We ran r2SCAN+rVV10 on HgBeTe2 (I-42d, tetragonal) and found that its modulus of elasticity in shear is 25 GPa and its E is 64 GPa.

When ZrTa3N6 (Ia-3, cubic) is calculated with r2SCAN, the formation energy is -1.37 eV/atom.

When a (0001) slab of Ca2CuZn2P3 (P6_3/mmc, hexagonal) is calculated with the study of adsorption in HSE06 (starting from r2SCAN's structures), the energy of adsorption of CO from the Heyd–Scuseria–Ernzerhof (HSE06) functional is -0.17 eV.

When a (301) slab of LuPt2Si (Pnma, orthorhombic) is calculated with PBEsol, the work function is 4.36 eV.

We ran r2SCAN+rVV10 on AgGaTeS (Cc, monoclinic) and found that its bulk modulus is 58 GPa.

When Hf2ZrB6 (P6/mmm, hexagonal) is calculated with r2SCAN, the modulus of elasticity in shear is 249 GPa and the E is 561 GPa.

When Fe31IrPd32 (I4/mmm, tetragonal) is calculated with r2SCAN, the total magnetic moment per atom is 1.72 μ_B/atom.

When a neutral missing nitrogen atom (v_N) in rock-salt ScN (Fm-3m, cubic) is calculated with r2SCAN with the RPA's correction, the formation energy of a neutral N vacancy including the random phase approximation correction is 3.19 eV.

We ran evGW0 from r2SCAN on YAsTe (Pnma, orthorhombic) and found that its Eg^dir (evGW₀) is 0.65 eV.

When the (100) surface of Zr3Al2N (P4132) is calculated with r2SCAN, the work function is 3.44 eV.

We ran r2SCAN on Lu2Zn17 (R-3m) and found that its modulus of elasticity in shear is 62 GPa and its E is 153 GPa.

We ran r2SCAN on the (010) surface of V5C2 (C2/m) and found that its work function is 3.56 eV.

When Ga12Si36C36PN11 (Cm, monoclinic) is calculated with r2SCAN, the total magnetic moment per atom is 0.00 μ_B/atom.

When Cu16MnFe7Sn8Se32 (I-42m, tetragonal) is calculated with r2SCAN, the modulus of elasticity in shear is 24 GPa and the E is 64 GPa.

When a (001) slab of SiBr2Cl2 (C2/c, monoclinic) is calculated with r2SCAN+rVV10, the E_surf is 0.09 J/m².

When La3YO6 (R-3, rhombohedral) is calculated with r2SCAN, the formation energy is -3.74 eV/atom.

We ran learned potential, on a structure that it relaxed and DFT didn't on a (001) slab of Zr2AlSi (Amm2, orthorhombic) (slab: large) and found that its adsorption energy of CO predicted by a machine-learned interatomic potential on its own optimized structure, with no DFT optimization is -1.87 eV.

When CsPrO2 (P63/mmc) is calculated with r2SCAN (remark: 4f moments left out), the total magnetic moment per atom is 0.00 μ_B/atom.

When C49-TiSi2 is calculated with r2SCAN, the atomic volume is 14.2 A^3/atom. In experiments on TiSi2 (Fddd), the volume is 14.14 Å³/atom (diffraction).

We ran r2SCAN on NaInS2 (R-3m, rhombohedral) and found that its crystal density is 3.99 g cm⁻³, its energy relative to competing phases is -72 meV atom⁻¹ and its E_coh is 3.45 eV/atom.

When a neutral missing cadmium atom (v_Cd) in Cd2ZnTe2S (Cmc2_1, orthorhombic) (at the Cd-rich extreme) is calculated with r2SCAN+rVV10, the E_form is 2.92 eV.

When the (201) surface of Ho2MgGe2 (P4/mbm) is calculated with r2SCAN, the E_surf is 1.30 J/m².

We ran r2SCAN+rVV10 on GaSiO3 (P-31m, trigonal) and found that its bulk modulus is 162 GPa.

We ran an optimally tuned hybrid (PBE-based) on RbNa2P (Pmmn, orthorhombic) and found that its tuned SR EXX fraction is 29.2 % and its spatial spread of the Wannier orbital on which the hybrid functional is tuned is 3.63 Å².

We ran the study of a defect (r2SCAN, against HSE06's band edges) on nitrogen in an interstitial position (N_i) in scheelite-type DyNbO4 and found that its defect formation energy at mid-gap under the most favorable growth conditions is 5.35 eV and its ΔEf of the interstitial (EF at mid-gap, μ of the pure element) is 4.32 eV.

When a (0001) slab of ZrAuZn4 (P6/mmm, hexagonal) is calculated with RPBE (remark: on (0001), C next to Au, O to Zn and Zr), the final-state energy EFS for CO2 dissociation (adjacent fragments, RPBE) is 0.32 eV.

We ran r2SCAN on FeTiTaO6 (P42nm) and found that its bulk modulus is 224 GPa.

We ran r2SCAN+rVV10 on Ca3Al2O6 (R-3) and found that its crystal density is 3.00 g cm⁻³, its energy relative to competing phases is 91 meV atom⁻¹ and its E_coh is 6.10 eV/atom. Experimentally, Ca3Al2O6 (β, Pa-3) has a density of 3.04 g/cm³.

When a (010) slab of Hg8Bi (P-1, triclinic) is calculated with r2SCAN, the E_surf is 0.30 J/m².

We ran r2SCAN+rVV10 on Cs2TeSe2 (Cmc2_1, orthorhombic) and found that its total magnetic moment per atom is 0.00 μ_B/atom.

When Ca2SnO4 (Fd-3m, cubic) is calculated with HSE06 with spin-orbit coupling where it matters, over all directions, the electron band mass is 0.38 m₀.

When a (010) slab of Mn5Ga (Cmmm, orthorhombic) is calculated with RPBE (remark: relaxed again to a c axis 7% shorter than its try's), the H adsorption energy (RPBE) is -0.43 eV, the adsorption energy of OH calculated with the RPBE functional is -0.98 eV and the RPBE adsorption energy difference ΔE_H − ΔE_OH is 0.55 eV.